Simulation summary

Au3Cu3Bi2 [Amm2] by PET-OMAD-S (machine-learned potential) => lowest ω$_{opt}$(Γ) (< 0 if imaginary) 27.74 1/cm
In2 N1 P1 [P-4m2] by PET-MAD-S 1.6 (machine-learned potential) => formation energy per atom -0.13 eV/atom
Ta-Ag compound Ta$_{2}$Ag [I4/mcm] by EAM (force field) => lowest ω$_{opt}$(Γ) (< 0 if imaginary) 55.00 1/cm
Ru-Ni compound Ru$_{3}$Ni [P-6m2] by DFT (r2SCAN) => Debye temperature Θ$_{D}$ from the average sound velocity 511.6 K
Cl1 F6 Pb1 Rb2 [Fm-3m] by DFT (PBEsol) => atomic volume 21.6 Å³/atom
PtNiGeSi [Pm] by PW91 => mean density of states in a window of roughly ±0.2 eV centred on E$_{F}$ 0.280 states/eV per atom
Al1 As2 Ga3 P2 [Cm] by DFT (PBE) => atomic volume 22.2 Å³/atom
GeSiO4 [I-4], -3% biaxial strain in the (001) plane by CHGNet 0.3.0 (machine-learned potential) => atomic volume 15.2 Å³/atom
cooperite (PtS), +0.75% biaxial strain in the (001) plane by DFT (r2SCAN) => atomic volume 18.8 Å³/atom; vs observed: unstrained PtS (P42/mmc): volume 18.36 Å³/atom (diffraction)
CrTiVN3 [P3m1] by PET-OMat-S (machine-learned potential) => B$_{0}$ 248 GPa
cubic SrF2 [Fm-3m], +1.5% biaxial strain in the (001) plane by PBE+D3(BJ) => atomic volume 16.8 Å³/atom; vs observed: unstrained SrF2 (Fm-3m): volume 16.26 Å³/atom (diffraction)
Mg3S2Se [P3m1], at 3 GPa by vdW-DF => calculated smallest direct gap 3.087 eV
ZnSc$_{2}$O$_{4}$ (zinc scandium oxide) [Fd-3m], +1% biaxial strain in the (001) plane by r²SCAN+D3(BJ) => atomic volume 11.9 Å³/atom
SrInVO4 [I4mm], at 2.5 GPa by DFT (r2SCAN) (remark: doubtful: a missing or small moment may come from starting with too little spin, or none) => mean density of states in a window of roughly ±0.2 eV centred on E$_{F}$ 0.279 states/eV per atom
VCo2Si [Fm-3m] by DFT (r2SCAN) => magnetization M 0.75 μB/atom
CsRbF$_{2}$ (cesium rubidium fluoride) [P4/mmm] by DFT (PBEsol) => formation energy per atom -2.64 eV/atom
ZnS (zinc sulfide) [P3m1] by DFT (r2SCAN) => calculated smallest direct gap 2.735 eV; vs observed: ZnS (zincblende, F-43m): band gap 3.68 eV (300 K)
Pt1 S1 Te1, 2D sheet by DFT-LDA => mean density of states in a window of roughly ±0.2 eV centred on E$_{F}$ 1.157 states/eV per atom
Mo1 S1 Se1 [P6$_{3}$mc] by PBE+D3(BJ) => a-axis length 3.211 angstrom, c lattice constant 12.36 angstrom, calculated density 6.228 g/cm^3, mean distance to the closest neighbouring atom 2.444 angstrom
Mg2AgCd [Fm-3m], at 8 GPa by DFT (PBEsol) => atomic volume 17.1 Å³/atom
Ga2 Se1 Te1 [R3m] by SevenNet-0+D3(BJ) (machine-learned potential) (remark: without LO-TO splitting) => highest Γ-point phonon frequency 271 1/cm
Hf$_{2}$ZrTiO$_{8}$ (hafnium zirconium titanium oxide) [C222], +1% biaxial strain in the (001) plane by DFT (PBEsol) (remark: without LO-TO splitting) => highest Γ-point phonon frequency 817 1/cm
GaInN$_{2}$ (gallium indium nitride) [Cm] by DFT (r2SCAN) => harmonic mean of the directional hole effective masses 0.175 m_e
Ge1 O6 Si2 [C222] by DFT (PBE) => electron effective mass m* 0.55 m_e